{"formula": "InAgZr2O6", "sg": "I-42m", "xc": "r2SCAN meta-GGA", "computed smallest valence-to-conduction band gap at the same k-point [eV]": 1.696}
{"formula": "CrSb2", "sg": "Pnnm", "expt.": "ordered moment = 1.94 μB (marcasite, for Cr, neutron diffraction)", "xc": "DFT (PBEsol)", "remark": "not the ground state", "average DOS within approximately ±0.2 eV of the Fermi level [states/eV per atom]": 0.554, "spin polarization near E_F [%]": -92.56, "largest local magnetic moment (spin contribution) [μ_B]": 2.012}
{"formula": "Sn (tin)", "sg": "Imma", "xc": "r2SCAN meta-GGA", "average DOS within approximately ±0.4 eV of the Fermi level [states/eV per atom]": 0.444}
{"formula": "MgHgSeTe", "sg": "Pmm2", "xc": "revTPSS", "volume per atom [Å3/atom]": 31.3}
{"formula": "GeTe (germanium telluride)", "case": "2D sheet, biaxial in-plane strain ε = +0.5%", "xc": "SevenNet-0 (machine-learned potential)", "elastic strain energy [meV per atom]": 0.292, "mean in-plane stress (σ_xx + σ_yy)/2 (negative in compression) [N/m]": 0.195}
{"formula": "AlTaO4", "sg": "Cmmm", "case": "-1% biaxial strain in the (100) plane", "xc": "PET-OMAD-S (machine-learned potential)", "elastic strain energy [meV per atom]": 3.939, "average in-plane stress (tensile positive) [GPa]": -6.249}
{"formula": "HfNF", "sg": "F4̄3m", "xc": "PBE+U", "remark": "doubtful", "reciprocal of the direction-averaged inverse hole effective mass [mₑ]": 1.305}
{"formula": "Cd₃Pr", "sg": "R3̄m", "case": "(0001) in-plane biaxial strain of +2%, no out-of-plane cell relaxation", "xc": "DFT-LDA", "net magnetization [μB per atom]": 0.00}